Calculated properties

r²SCAN+rVV10 run on AlB2As3 in P3m1, -0.8% biaxial strain in the (0001) plane finished: near-Fermi-level density of states (DOS, window half-width ≈ 0.4 eV) = 0.189 states/eV per atom, E_strain = 2.127 meV atom⁻¹, average of the two in-plane principal stresses (tension taken as positive) = -2.394 GPa
DFT-PBE run on clinopyroxene MgGeO3 in C2/c, +1.5% uniaxial strain along [001] finished: harmonic average of the effective mass of holes over crystal directions = 2.148 m₀, E_strain = 1.421 meV atom⁻¹, uniaxial stress (tension positive) = 2.931 GPa
DFT-PBEsol run on WMoSi2C4 in P3m1, -0.5% biaxial strain in the (0001) plane finished: atomic volume = 11.3 Å^3/atom
r²SCAN+D3(BJ)-ATM run on 4H-GaSe, -1.2% biaxial strain in the (0001) plane (remark: without LO-TO splitting) finished: top zone-centre optical mode = 314 cm-1 [expt.: unstrained GaSe (ε, P-6m2): highest zone-centre phonon = 308.6 cm⁻¹ (298 K, A1' mode, Raman)]
DFT-PBE run on rock-salt CaS in Fm-3m finished: calculated energy band gap = 2.41 eV [expt.: band gap = 4.4 eV (indirect)]
DFT-PBEsol run on GaAl4Sb5 in Imm2, +1.5% biaxial strain in the (100) plane, other dimensions held (remark: without LO-TO splitting) finished: top zone-centre optical mode = 308 cm-1
DFT-PBEsol run on VNbC2 in P4/mmm finished: near-Fermi-level density of states (DOS, window half-width ≈ 0.2 eV) = 0.522 states/eV per atom, Fermi velocity averaged over the Fermi surface = 5.042 10⁵ m/s
revPBE run on ZnSc2O4 in Fd-3m, +2% biaxial strain in the (001) plane finished: calculated energy band gap = 3.09 eV
revPBE run on orthorhombic tridymite (SiO2) in C222_1, +3% uniaxial strain along [010] finished: calculated minimum direct band gap = 5.581 eV [expt.: unstrained SiO2 (P42/mnm): optical gap = 8.75 eV (single crystal, 290 K, optical absorption threshold)]
PBE+U run on Ni3SnO6 in R3 finished: lattice parameter a = 5.138 Å, c-axis lattice parameter = 13.82 Å
HSE06@PBE run on Ga2BP3 in Imm2 finished: calculated energy band gap = 1.50 eV
DFT-r2SCAN run on ZrPdSi2 in P4/mmm finished: calculated energy band gap = 0.00 eV